DFT results

β-Si3N4 [P63/m] (+1.5% uniaxial strain along [0001]) was studied in GFN1-xTB (tight binding), where its calculated E_g (direct) equals 5.346 eV. Experimentally, unstrained Si3N4 (c (cubic), Fd-3m) has a band gap of 4.8 eV.
zinc-blende HfC (+1.2% [111] uniaxial strain) was studied in PBE0@PBE (remark: doubtful: the step to a band edge, which was taken from another method's bands, may not hold here), where its calculated bandgap equals 1.50 eV.
NaBr [No. 194] (initial space group P-62m) was studied in revPBE, where its E_f equals -1.66 eV/atom. When NaBr (cubic, Fm-3m) is measured, the formation enthalpy is -361 kJ/mol (298 K).
A nanosheet of Mn2VSbTe5 (in-plane ε_xx = ε_yy = +1%) was studied in PET-OMat-S (machine-learned potential), where its strain energy equals 1.056 meV/atom and its mean in-plane 2D stress (positive = tensile) equals 1.055 N/m.
double perovskite Sr2AlTaO6 was studied in rev-vdW-DF2, where its average volume per atom equals 11.9 Å^3/atom.
Within DFT (PBE), Ga2Al2N3As [No. 156] (+2.4% [0001]/[1-100] shear strain) is found to have a ⟨d_NN⟩ of 1.992 Å, a d_min(Ga–first shell) of 1.985 Å and a maximum distance from Ga to its first-shell neighbors of 2.030 Å.
TaVN2 [No. 25] (-3% strain along [100], no Poisson relaxation) was studied in PET-OMAD-S (machine-learned potential) (remark: without LO-TO splitting), where its highest optical phonon frequency at Γ equals 646 cm⁻¹.
In3Ga2AlP6 [No. 156] was studied in HSE06@PBE, where its calculated E_g (direct) equals 1.428 eV.
Within MACE-MPA-0 (machine-learned potential), SnGe3Si2N8 [Pm] is found to have a G_VRH of 63.92 GPa, an E_VRH of 169.6 GPa, a polycrystalline Poisson's ratio ν (Hill average) of 0.327, a Vickers hardness predicted by an empirical model of 9.652 GPa, a polycrystalline P-wave velocity of 7.223 km s⁻¹ and a S-wave velocity of the polycrystalline material of 3.665 km s⁻¹.
Within DFT (PBEsol), MnTe [P63/mmc] (+1.5% biaxial strain in the (11-20) plane) is found to have a calculated bandgap of 0.00 eV. When MnTe (P63/mmc) is measured, the band gap is 1.3 eV (roughly, an indirect gap, at liquid-helium temperature, on a bulk sample).
anti-CdCl2-type Cs2O (-1.5% biaxial strain parallel to (0001)) was studied in revPBE+D3(BJ) (remark: without LO-TO splitting), where its highest optical phonon frequency at Γ equals 300 cm⁻¹.
MgB2H8 [P42nm] (-0.5% biaxial strain in the (100) plane) was studied in HSE06@PBE, where its calculated bandgap equals 6.60 eV.